Formula	Space group	Case	Method	Remark	Atomic volume [Å3/atom]	expt.
Ca4 Cd1 Mg3	Im3̄m, cubic	-	PET-OMat-S (machine-learned potential)	-	30.4	-
Al1 Ga1 N2	R3m, rhombohedral	(2,2) superlattice	r²SCAN	-	10.9	-
TaW3	Immm	-	PET-OMAD-S (machine-learned potential)	-	16.1	-
Nb2 Ni1 Pt1	Pmm2, orthorhombic	(1,1) superlattice	GGA-PBEsol	-	15.0	-
Sr2AlInBi4	P4/mmm	1 + 1 superlattice	GGA-PBEsol	-	29.3	-
LiSmTe2	R-3m	-	SevenNet-l3i5 (machine-learned potential)	-	29.6	-
Heusler NbCo2Al	Fm-3m	-	GGA-PBEsol	-	12.8	-
Co1 Fe3 Pd2	P2/m, monoclinic	-	PET-OMat-S (machine-learned potential)	-	13.1	-
Cd1 Nd1	Pm3̄m, cubic	-	LDA+U	doubtful: the run may have ended in a false, metastable or unconverged electronic or spin state	28.7	-
PtSiGe	P4/nmm	1 + 1 superlattice	GGA-PBEsol	-	17.0	-
Co4 Ga1 In1 Nb4	P4/m, tetragonal	(1,1) superlattice	r²SCAN	-	14.7	-
Ge4 Ta2 Ti1 V4 Zr1	Pmm2, orthorhombic	(2,2) superlattice	PET-OMat-S (machine-learned potential)	-	15.7	-
Mg4NiPdAl2	P-6m2	1 + 1 superlattice	r²SCAN	-	17.3	-
Al2 As1 P1	P6̄m2, hexagonal	(3,3) superlattice	LAK	-	17.1	-
O2 Ti1	I4₁/amd, tetragonal	-	MACE-MPA-0 (machine-learned potential)	-	24.9	O2 Ti1 (P42/mnm): volume = 10.38 Å³/atom (diffraction)
Mo1 O6 W1	P3, trigonal	(2,2) superlattice	DFT-LDA	-	11.5	-
C2 Ta1 Zr1	R3̄m, rhombohedral	(2,2) superlattice	PET-OMAD-S (machine-learned potential)	-	11.7	-
K2TaNbO6	R3m	1 + 1 superlattice	r²SCAN	-	12.8	-
Ba1 O1 Sn1 Sr2	P4/mmm, tetragonal	-	r²SCAN	-	29.2	-
ZnCN2	R-3m	-	r2SCAN+D3(BJ)	-	10.5	ZnCN2 (I-42d): volume = 13.16 Å³/atom (293 K, diffraction)
Au3 Bi2 In1	I4/mmm, tetragonal	-	GGA-PBEsol	-	24.1	-
rutile-type ZrO₂	-	-	HSE	-	12.8	ZrO2 (P21/c): volume = 11.70 Å³/atom (diffraction)
Ag2 Hf1 Ti1	P2₁/m, monoclinic	(2,2) superlattice	MACE-MPA-0 (machine-learned potential)	doubtful: it relaxed to a cell whose proportions differ from the given one's by over 8%	18.9	-
Cd2 Pb2 S3 Se1	R3m, rhombohedral	-	r²SCAN	-	24.0	-
Ti4Sn2CP	P-6m2	2 + 2 superlattice	r²SCAN	-	16.4	-
CrB-type YSi	Cmcm, orthorhombic	-	PET-OMAD-S (machine-learned potential)	-	21.0	-
Ga2 O8 P1 V1	P4̄, tetragonal	(1,1) superlattice	SevenNet-l3i5+D3(BJ) (machine-learned potential)	-	16.2	-
Ag1 Cd10 Cu1	P4/mmm, tetragonal	(1,1) superlattice	r²SCAN	-	20.3	-
Fe1 Nb1 Zr1	Pmmn, orthorhombic	(2,2) superlattice	MACE-MPA-0 (machine-learned potential)	-	17.0	-
beta-HgS	F-43m	-	GGA-PBEsol	-	25.5	volume = 25.05 Å³/atom (diffraction)
Fe1 V2	I4/mmm, tetragonal	-	DFT-LDA	-	11.5	-
La2Au2AlInGa4	Pmm2	1 + 1 superlattice	r²SCAN	-	21.3	-